Formula  Symmetry  System  Method  Remark  Result  experimental value
As1 B2 Sb1  P-4m2, #115  -  GW (G₀W₀@PBE)  -  calculated smallest direct gap 1.361 eV  -
beta-magnesium silicide  -  -2.4% uniaxial strain along [111]  HSE03  -  calculated smallest direct gap 2.328 eV  unstrained Mg2Si (fluorite, Fm-3m): smallest direct gap 2.1 eV (Γ15 to Γ1 transition, from optical spectra)
hexagonal Li3Sb  P63/mmc  -  PBE  -  volume 20.1 Å^3/atom  volume 19.88 Å³/atom (diffraction)
AlB2-type hafnium diboride  -  -2.4% uniaxial strain along [0001], other dimensions held  PBE  -  density of states N(E) averaged over approximately E<sub>F</sub> ± 0.2 eV 0.105 states/eV per atom; strain energy 8.816 meV atom⁻¹; σ (uniaxial, tension positive) -11.66 GPa  -
Au-Ag-In compound AuAgIn  F-43m, #216  -  PBE  -  density of states N(E) averaged over approximately E<sub>F</sub> ± 0.2 eV 0.389 states/eV per atom; average electron speed at the Fermi level 11.25 10⁵ m/s  -
B2 PdIn  -  -  PBE  -  volume 18.0 Å^3/atom  -
RbInTe<sub>2</sub> (rubidium indium telluride)  I4/mcm, #140  -  LDA  -  calculated smallest direct gap 1.210 eV  -
Ga<sub>3</sub>AlP<sub>4</sub> (gallium aluminum phosphide)  R3m, #160  -  PBEsol  -  calculated smallest direct gap 1.708 eV  -
Al1 B1 N2  Pmc2<sub>1</sub>, #26  -  HSE06@PBE  -  calculated band gap 5.43 eV  -
NiAs-type IrSn  -  -1.6% biaxial strain in the (0001) plane  LDA  -  density of states N(E) averaged over approximately E<sub>F</sub> ± 0.2 eV 0.369 states/eV per atom; average electron speed at the Fermi level 8.370 10⁵ m/s  -
Ru-Pt compound Ru<sub>2</sub>Pt  P-3m1, #164  -  PW91  -  volume 14.5 Å^3/atom  -
Al3P2Sb  I-4m2  +0.8% biaxial strain in the (001) plane  GLLB-SC  doubtful  direction-averaged hole mass m<sub>h</sub> (harmonic mean) 0.318 m_e  -
antiperovskite Ca<sub>3</sub>NSb  -  -3% biaxial strain in the (111) plane, other dimensions held  PBEsol  -  calculated smallest direct gap 0.156 eV  -
A15 Zr<sub>3</sub>Sn  Pm-3n, #223  -  r²SCAN  -  mass per unit volume 7.281 g/cc; mean nearest-neighbour distance 2.901 Å; unit cell dimension a 5.636 Å; Zr-site bond length averaged over the 14 nearest neighbours 3.275 Å  a = 5.634 Å (beta-W type, Guinier X-ray diffraction)
ZnMg<sub>2</sub>N<sub>2</sub> (zinc magnesium nitride)  P-3m1, #164  -  PBEsol  -  volume 11.2 Å^3/atom  -
ZnSiN<sub>2</sub> (zinc silicon nitride)  P3m1, #156  -1% biaxial strain in the (10-10) plane  PBEsol  -  lattice constant c 5.154 Å; mass per unit volume 4.902 g/cc; mean nearest-neighbour distance 1.771 Å; minimum distance from N to its nearest neighbors 1.648 Å; maximum distance from N to its first-shell neighbors 2.055 Å; strain component in the direction normal to (10-10) 0.714 %  -
GaAlP2  P-4m2  +1.2% biaxial strain in the (110) plane  PBEsol  doubtful  ⟨σ<sub>∥</sub>⟩ (tension positive) 1.357 GPa  -
Ti-Ag-Al compound TiAgAl<sub>2</sub>  P4/mmm, #123  -  r²SCAN  -  bulk resistivity × MFP, directional mean 13.91 10⁻¹⁶ Ω m²; basal-plane ρλ 17.07 10⁻¹⁶ Ω m²; ρλ along the c-axis 10.15 10⁻¹⁶ Ω m²; ν<sub>VRH</sub> 0.265; polycrystalline P-wave velocity 6.166 km s⁻¹; transverse acoustic velocity v<sub>T</sub> in polycrystalline form 3.489 km s⁻¹  -
lonsdaleite silicon  -  +2.4% uniaxial strain along [11-20]  HSE06  doubtful: the step to a band edge, which was taken from another method's bands, may not hold here  calculated smallest direct gap 1.376 eV  unstrained Si (Fd-3m): smallest direct gap 3.5 eV (approximate value)
B2 P1 Sb1  R3m, #160  +1.5% uniaxial strain along [0001]  PBE+D3(BJ)  -  calculated smallest direct gap 1.579 eV  -
RuIrCuPt  P4mm  -  PBE  -  volume 14.0 Å^3/atom  -
cubic perovskite CsHgF3  Pm-3m  at 5 GPa  mBJ  doubtful  direction-averaged hole mass m<sub>h</sub> (harmonic mean) 0.862 m_e  -
Hf-Pd compound Hf<sub>2</sub>Pd  I4/mmm, #139  +1% biaxial strain in the (001) plane  revPBE  -  lowest optical-branch frequency at the BZ center (negative for an imaginary mode) 106.8 1/cm  -
Pd  Fm-3m  +1.5% biaxial strain in the (001) plane  EAM (force field)  -  strain energy 2.676 meV atom⁻¹; ⟨σ<sub>∥</sub>⟩ (tension positive) 1.829 GPa  -